| Formula | Space group | Functional | Volume per atom [Å³ per atom] | experiment |
|---|---|---|---|---|
| VO2(B) | C2/m | MACE-MPA-0 (machine-learned potential) | 12.0 | volume = 11.42 Å³/atom (diffraction) |
| LaBiAl2O6 | No. 132 | r2SCAN+D3(BJ) | 10.7 | - |